FeMnNi(110) surface (space group Pmmm, no. 47), 6.0 Å thick film | GGA-PBEsol (remark: doubtful) | electronic density of states near the Fermi level (within about 0.2 eV) 1.060 states/eV per atom | spin polarisation in the vicinity of the Fermi level -19.75 % | maximum local spin moment 2.767 μ_B
fluorite-type CoSi$_{2}$(110) surface (space group Fm-3m, no. 225), 7.5 Å thick film | DFT-LDA (remark: doubtful: it includes the strain energy of another functional's geometry) | specific surface energy 2.11 J/m²
alpha-PbO2-type O$_{2}$Sn(001) surface, 10.5 Å thick film | GGA-PBE | E$_{vac}$ − E$_{CBM}$ 6.56 eV; vs experiment: O2Sn (P42/mnm): electron affinity 4.8 eV
Ba$_{2}$O$_{6}$SnZr (space group P4/mmm, no. 123) | MACE-MPA-0 (machine-learned potential) | cell volume per atom 15.0 A^3/atom
monoclinic Ga$_{2}$S$_{3}$(010) surface, 13.1 Å thick film | HSE06@PBE | E$_{vac}$ − E$_{CBM}$ 4.13 eV
Pb5SnO6 (space group Pm), sheet, 1 layer | DFT-LDA (remark: doubtful) | ionization energy 4.49 eV
NbTe$_{4}$W (space group P-6m2, no. 187), neutral Nb$_{\mathrm{W}}$ center, 24-atom supercell | rev-vdW-DF2 | average outward relaxation of the first-neighbor shell around the defect 0.036 Å | maximum host-atom displacement 0.042 Å
Zn3SSeTe (space group P3m1) | PBE0@PBE | computed band gap 2.05 eV
Ba$_{2}$O$_{8}$TeW (space group I-4, no. 82) | MACE-MPA-0 (machine-learned potential) | G$_{H}$ 24.44 GPa | E$_{Hill}$ 64.27 GPa | maximum phonon frequency at Γ (simulation cell) 848.3 cm^-1 | mixing energy relative to BaWO$_{4}$ and BaTeO$_{4}$ in the I41/a structure 3.627 meV/atom | polycrystalline Poisson's ratio ν (Hill average) 0.315 | polycrystalline longitudinal sound velocity 4.031 km/s
GeSi$_{3}$Sn$_{2}$(100) surface (space group Imm2, no. 44), 8.2-Å-thick slab passivated with hydrogen | r²SCAN | E$_{vac}$ − E$_{CBM}$ 3.54 eV
tetradymite-type Bi$_{2}$Se$_{2}$Te | PBE+D3(BJ) | lattice parameter a 4.231 Å | lattice parameter c 29.17 Å; vs experiment: a = 4.183, c = 29.137 Å (diffraction)
AlGa$_{2}$InO$_{6}$ (space group R3, no. 146), Ti$_{\mathrm{Ga}}$ center (site 1 of 2), 1 in every 8 substituted | GGA-PBE (remark: doubtful: the moment doesn't fit the electron count, so bands are partly filled on this k-mesh) | total magnetization of the cell 0.507 μ_B | maximum local spin moment 0.477 μ_B
ordered Sb$_{2}$Se$_{0.5}$S$_{2.5}$ (space group P1, no. 1), neutral V$_{\mathrm{S}}$ center (site 2 of 5), 30-atom supercell | HSE06@PBE | computed maximum gap around the Fermi energy 0.536 eV | computed energy separation between the highest filled and lowest empty states 0.536 eV
B2 RuSi, As$_{\mathrm{Si}}$ center, 1 in every 16 substituted | GGA-PBEsol | substitutional energy 1.62 eV
ordered W$_{0.5}$Mo$_{0.5}$Te$_{2}$ (space group Cm, no. 8) | vdW-DF-cx | reciprocal of the direction-averaged inverse hole effective mass 1.366 m0
Cu$_{2}$Rh(001) surface (space group I4/mmm, no. 139), 5.5 Å thick film | GGA-PBEsol | electronic density of states near the Fermi level (within about 0.2 eV) 1.120 states/eV per atom
Cu$_{3}$Se$_{2}$ (space group Cm, no. 8) | optB88-vdW | electronic density of states near the Fermi level (within about 0.4 eV) 0.566 states/eV per atom
ordered In$_{0.5}$Ga$_{0.5}$P(11-20) surface (space group P3m1, no. 156), 4.0 Å thick film | GGA-PBEsol (remark: doubtful: it includes the strain energy of another functional's geometry) | specific surface energy 0.56 J/m²
HfWN2 (space group P-6m2), neutral N vacancy, 36-atom cell | GGA-PBE | electronic density of states near the Fermi level (within about 0.4 eV) 0.244 states/eV per atom
B2 CoFe (space group Pm-3m), (110) surface, 9.9 Å film | GGA-PBE | work function Φ 4.84 eV
Pd6InPb (space group P4/mmm) | GGA-PBE (remark: doubtful) | electronic density of states near the Fermi level (within about 0.4 eV) 0.516 states/eV per atom
Mo$_{7}$N$_{8}$Ti (space group P3m1, no. 156), neutral H$_{\mathrm{i}}$ center, 32-atom supercell, referenced to the pure elements | SevenNet-l3i5 (machine-learned potential) | defect formation energy 1.57 eV
BeCl$_{2}$ (space group P-3m1, no. 164), nanosheet, 3 monolayers | r2SCAN+D4 | E$_{vac}$ − E$_{CBM}$ 1.47 eV
CdFPPb (space group P4/nmm, no. 129), neutral V$_{\mathrm{Pb}}$ center, 32-atom supercell, referenced to the pure elements | DFT-LDA (remark: doubtful: it includes the strain energy of another functional's geometry) | defect formation energy 2.04 eV